Calculations on NaNbWO6 in R3 with hybrid DFT (HSE06) yield a calculated least direct gap of 3.74 eV. Calculations on K2PtBr4 in P4/mmm, No. 123 with r²SCAN+rVV10, averaged at 300 K yield a mean hole mass of 3.99 mₑ. Calculations on PtSiS in Pmn2_1, No. 31 with hybrid DFT (HSE06) yield a calculated least direct gap of 2.31 eV. Calculations on titanite (CaTiSiO5) in C2/c, No. 15 with DD-r²SCANH yield a calculated band gap of 5.7 eV. Calculations on NaAlI4 in I-4 with r²SCAN+rVV10 yield a density of 3.55 g/cm³, an energy above competing phases of 41 meV/atom and a cohesive energy of 2.76 eV/atom. Calculations on Hg2In4SeS7 in R3m with DFT (r2SCAN) yield a volume of 24 Å³/atom. Calculations on Cs8Hf4AsF21 in P321, No. 150 with DFT (r2SCAN) yield an electronic permittivity of 2.67, a lowest optical vibration of -34 cm⁻¹, a highest vibration at Γ, with the longitudinal shift of 579 cm⁻¹, a largest principal refractive index of 1.78 and a largest principal Born charge of Hf of 9.95 e. With hybrid DFT (HSE06), we obtain for KWB3O8 in P1 a calculated least direct gap of 4.90 eV. Calculations on scheelite-type ScVO4 in I4_1/a, No. 88 with hybrid DFT (HSE06) yield a calculated band gap of 4.0 eV. Experiment gives ScVO4 (I41/amd) an optical gap of 3.49 eV (77 K, lowest band of the luminescence excitation spectrum). Calculations on NbSi2P4H in P63/mmc with r²SCAN+rVV10 yield a volume of 17 Å³/atom. With DFT (r2SCAN), we obtain for Na3BH4 in I-4m2, No. 119 a volume of 17 Å³/atom. Calculations on LiWO3(OH)·H2O in Pc, No. 7 with hybrid DFT (HSE06) yield a calculated band gap of 4.0 eV. Calculations on beta-TeO2 in Pbca, No. 61 with DD-r²SCANH with spin-orbit coupling yield a calculated band gap of 3.9 eV. Experiment gives it an optical gap of 3.7 eV (optical absorption). Calculations on CaAuCd2 in Cmcm with DFT (r2SCAN) yield a volume of 23 Å³/atom. Calculations on Bi2OS2 in P4/nmm with r²SCAN+D4 yield a net magnetic moment of 0.0 μB/atom. Calculations on Sc2N in R-3m, No. 166 with PBEsol with the coupling to phonons yield a Sommerfeld coefficient γ of 6.44 mJ/(mol K²). With r²SCAN+rVV10, we obtain for CaI2 in Pbcn, No. 60 a density of 4.02 g/cm³ and a cohesive energy of 3.52 eV/atom. Measurements on CaI2 (P-3m1) find a density of 3956 kg/m³ (298 K) and a cohesive energy of 3.18 eV per atom (heats of formation). With GW (G0W0 from r²SCAN), we obtain for wolframite-type ScTaO4 in P2/c a calculated band gap of 6.3 eV. Calculations on ZrICl in C2/m, No. 12 with DFT (r2SCAN) yield a net magnetic moment of 0.0 μB/atom. With at 0 K, r²SCAN, we obtain for cubic CsClO4 in F-43m a largest clamped Pockels coefficient r of 0.28 pm/V, a largest clamped n³r over the permittivity along the field of 0.19 pm/V and a clamped n³r in the best direction of 0.9 pm/V. With r²SCAN+rVV10, from the optical spectrum, we obtain for KTe3 in Cmcm, No. 63 a plasma energy of the free electrons of 7.31 eV. Calculations on Ba3TaCuAs4 in Pmc21 with hybrid DFT (HSE06) yield a formation energy of -1.0 eV/atom. With vdW-DF-cx, we obtain for Pb(OH)Cl in C2/m, No. 12 a net magnetic moment of 0.0 μB/atom. Calculations on Mn2SbAs in P-6m2, No. 187 with DFT (r2SCAN) yield a formation energy of -0.3 eV/atom.